How well do first-principles methods describe Ba2NdNbO6 (C2/m)?

Volume. Experiment gives 15.69 Å³/atom (diffraction). Calculations give 15.88 Å³/atom with r2SCAN, 16.03 Å³/atom with PBE, 16.35 Å³/atom with PET-OMat-S (machine-learned potential), 15.31 Å³/atom with PBEsol and 16.38 Å³/atom with SevenNet-0 (machine-learned potential).

Static dielectric constant. Experiment gives 44 (Hakki-Coleman resonator). Calculations give 46.6 with r2SCAN.